{"formula": "Hf5Ru4Zn", "sg": "P4/mmm", "case": "(101) surface, 12.6 Å film", "xc": "DFT-r2SCAN", "computed VBM–CBM gap [eV]": 0.0}
{"formula": "Sc2PdSi2", "sg": "P4/mbm", "xc": "PET-OMAD-S (machine-learned potential)", "remark": "without LO-TO splitting", "highest optical phonon frequency at Γ [cm-1]": 407}
{"formula": "Cd2Mg2KAs3(11-20)", "sg": "R-3m", "case": "4.4 Å slab", "xc": "DFT (LDA)", "electron affinity (EA) [eV]": 3.1}
{"formula": "ZrHf2S4Te2", "sg": "P3m1", "case": "neutral Hf on the Zr site, 36 atoms per supercell", "xc": "DFT-r2SCAN", "DOS within ~0.4 eV of E_F [states/eV per atom]": 0.202}
{"formula": "NiCuO2", "sg": "I4122", "xc": "MACE-MPA-0 (machine-learned potential)", "formation energy referenced to the P42/mmc phases of CuO and NiO [meV atom⁻¹]": -34.49}
{"formula": "NaCl-type neptunium nitride", "case": "Hf-for-Np substitution, 1 out of 16", "xc": "DFT-r2SCAN", "remark": "doubtful", "energy of substitution [eV]": -0.8}
{"formula": "CrTiLiKSe4", "sg": "P2/m", "xc": "WC", "DOS within ~0.4 eV of E_F [states/eV per atom]": 0.380, "spin polarization near E_F [%]": 92.37, "max. atomic spin moment m_s [μ_B]": 3.261}
{"formula": "Au8Ir", "sg": "I4/mmm", "xc": "vdW-DF-cx", "remark": "doubtful: it includes the strain energy of another functional's geometry", "E_form [eV per atom]": 0.2}
{"formula": "CuBaSeF(100)", "sg": "P4/nmm", "case": "8.3 Å slab", "xc": "HISS+SOC", "IP [eV]": 4.4, "experiment": "CuBaSeF (P4/nmm): ionisation energy 5.17 eV (film, XPS/UPS)"}
{"formula": "Cu3Na2KP2", "sg": "R-3m", "xc": "r2SCAN+rVV10", "computed largest E_g near the Fermi energy [eV]": 0.647, "computed ε(lowest unoccupied) − ε(highest occupied) [eV]": 0.647}
{"formula": "Sn7ZnIr4", "sg": "Amm2", "case": "intermediate pair", "xc": "optB88-vdW", "remark": "doubtful: it includes the strain energy of another functional's geometry", "defect pairing energy (negative when pairing is favourable) [eV]": 0.062}
{"formula": "InCaCl3", "sg": "Cmcm", "case": "neutral Cl vacancy (site 2 of 2), 30 atoms per supercell", "xc": "Hartree-Fock", "total spin moment per cell [μ_B]": 1, "max. atomic spin moment m_s [μ_B]": 0.112}
{"formula": "Mo3Nb2Ti(110)", "sg": "Amm2", "case": "7.8 Å slab", "xc": "DFT-r2SCAN", "electron work function [eV]": 3.8}
{"formula": "LiRbTeCl6(11-20)", "sg": "P312", "case": "9.9 Å slab", "xc": "DFT-HSE06", "avg. NN distance r_NN [Å]": 2.458, "film thickness t from the outermost nuclear positions [Å]": 11.86, "closest atom–atom distance [Å]": 2.189}
{"formula": "Al2Fe3B2(110)", "sg": "Cmmm", "case": "14.2 Å slab", "xc": "HISS", "computed VBM–CBM gap [eV]": 0.0}
{"formula": "Au6Ca2Sb", "case": "(10-10)-oriented film, ~11 Å thick, indexed on the ordered crystal's axes, outermost Au replaced by Cu", "xc": "DFT-HSE06", "DOS within ~0.2 eV of E_F [states/eV per atom]": 0.316}